Within r2SCAN+rVV10, Rb2TlBaBi4O12 (P4/mmm) is found to have an enthalpy of formation of -1.41 eV/atom.
hexagonal Li2Zr7S9 (No. 187) was studied in r2SCAN (remark: the magnetic order is undecided), where its total magnetic moment per atom equals 0.08 μ_B/atom.
CsNbMoTe4 (Pbcm) was studied in HSE06, where its calculated bandgap energy equals 1.23 eV.
Within TASK, schafarzikite-type zinc antimonite is found to have a TASK-calculated energy separation between the lowest direct gap and the fundamental gap of 0.00 eV.
Within r2SCAN, hexagonal hafnium diboride is found to have an atomic volume of 9.9 Å3/atom. Experimentally, it has a volume of 9.90 Å³/atom (diffraction).
orthorhombic YRhSi2(110) (No. 63) was studied in r2SCAN+rVV10, where its surface formation energy equals 1.75 J m⁻².
Within r2SCAN, monoclinic MnPo7O16 (No. 5) is found to have an enthalpy of formation of -1.16 eV/atom.
CdS (R3m) was studied in HSE06, where its calculated bandgap energy equals 2.14 eV. As measured, CdS (hexagonal, P63mc) has a band gap of 2.42 eV.
The (110) surface of KBaNb2O6 (Fm-3m) was studied in r2SCAN, where its surface formation energy equals 1.37 J m⁻².
monoclinic ordered Hf0.5Zr0.5Br4 (No. 5) was studied in r2SCAN+rVV10, where its shear modulus G equals 14 GPa and its Young's modulus (Y) equals 35 GPa.
Within r2SCAN, Ag4Hf3S8 (P213) is found to have an enthalpy of formation of -1.12 eV/atom.
Within HSE06, monoclinic Cs2AgNbTe4 (No. 5) is found to have a calculated bandgap energy of 1.66 eV.
Within PBE0, monoclinic SrAcGaTiO6 (No. 11) is found to have a calculated Eg (direct) of 5.71 eV, a calculated band gap with SOC of 5.71 eV, a volumetric mass density of 7.29 g/cm3 and an energy relative to competing phases of 3 meV atom⁻¹.
monoclinic CrMoSe4(010) (No. 6) was studied in r2SCAN+rVV10, where its surface formation energy equals 1.13 J m⁻².
Within r2SCAN+rVV10, orthorhombic Ag2GaVO2(AsO4)2 (No. 33) is found to have a total magnetic moment per atom of 0.00 μ_B/atom.
Within r2SCAN, orthorhombic TiNb2B (No. 63) is found to have a volumetric mass density of 7.09 g/cm3, an energy relative to competing phases of 63 meV atom⁻¹, a cohesive energy Ec of 6.32 eV/atom and an electronic DOS g(EF) of 1.02 per eV per atom.
Within r2SCAN, trigonal Ti4B2C2O (No. 164) is found to have an enthalpy of formation of -1.47 eV/atom.
Within r2SCAN, orthorhombic Hf3BN2 (No. 71) is found to have a bulk modulus of 241 GPa.
Within r2SCAN, orthorhombic KZnH2F (No. 62) is found to have an atomic volume of 16.1 Å3/atom.
orthorhombic CrMo8O27 (No. 40) was studied in r2SCAN+U, where its volumetric mass density equals 4.46 g/cm3 and its energy relative to competing phases equals 56 meV atom⁻¹.
Within r2SCAN+rVV10, monoclinic Ba(BrO3)2·H2O (No. 9) is found to have an enthalpy of formation of -0.87 eV/atom. In experiments on BaH2Br2O7 (C2/c), the formation enthalpy is -1050 kJ/mol (compiled standard thermodynamic table).
trigonal CoGeTe4 (No. 164) was studied in r2SCAN+D4, where its total magnetic moment per atom equals 0.00 μ_B/atom.
Within r2SCAN+U, tetragonal AgPdCrO4 (No. 91) is found to have an enthalpy of formation of -1.16 eV/atom.
Within r2SCAN, TaCuSi (P4/nmm) is found to have an atomic volume of 13.8 Å3/atom.
Sr3Ir2O8 (P-6) (temperature: 300) was studied in Boltzmann equation in PET-OMat, on a structure that the potential relaxed and DFT didn't (remark: without scattering by spins), where its κ_lat along the b axis at 300 K from the phonon Boltzmann equation with a machine-learned potential equals 2.01 W/m-K and its c-axis lattice thermal conductivity at 300 K from the Boltzmann transport equation with a machine-learned potential equals 9.99 W/m-K.
The (001) surface of Ca3Ag4I10 (P-1) was studied in r2SCAN, where its surface formation energy equals 0.03 J m⁻².
Within r2SCAN+U, Rb3Cu7O5 (P-62c) is found to have an atomic volume of 18.2 Å3/atom.
Within r2SCAN with independent particles and HSE06's gap, at long wavelengths, rhombohedral Zn3Ge2Te5 (No. 160) is found to have a long-wavelength birefringence in the independent-particle approximation of 0.343 and a static refractive index in the independent-particle approximation of 3.73.
cubic Rb2WO3(TeO3) (No. 198) was studied in G0W0@r2SCAN, where its calculated minimum direct gap minus fundamental gap from G0W0, excluding exciton binding equals 0.09 eV.
Within r2SCAN+rVV10, tetragonal ZnBe3Te4 (No. 121) is found to have a total magnetic moment per atom of 0.00 μ_B/atom.
Within an index that was given by hand, half-Heusler NbIrSn (gap: HSE06, wavelength: 365, period: 100, width: 30, height: 150) (remark: with an index that was given by hand) is found to have a 365 nm transmittance as a wire-grid polarizer of 58 %, an optical constant n of the film at a wavelength of 365 nm of 4.02 and an optical constant k of the film at 365 nm of 2.49.
orthorhombic LaBiO2Te(110) (No. 63) was studied in r2SCAN+rVV10, where its E_vac − E_VBM equals 4.82 eV.